Computed values

| Formula | Symmetry | Case | Functional | Mean atomic volume [Å^3/atom] | expt. |
|---|---|---|---|---|---|
| ordered CdS$_{0.5}$Se$_{0.5}$ | P3m1, No. 156 | - | PBEsol | 26.4 | - |
| Li$_3$SbO$_4$ | Pmn2$_1$, No. 31 | - | PET-OMAD-S (machine-learned potential) | 11.4 | Li3SbO4 (P2/c): volume = 9.49 Å³/atom (293 K, diffraction) |
| TaTiN$_2$O | Fmmm, No. 69 | - | PBE | 11.7 | - |
| Ga$_2$InN$_3$ | P6$_3$mc, No. 186 | -1.5% biaxial strain in the (0001) plane | PET-MAD-S 1.6 (machine-learned potential) | 12.5 | - |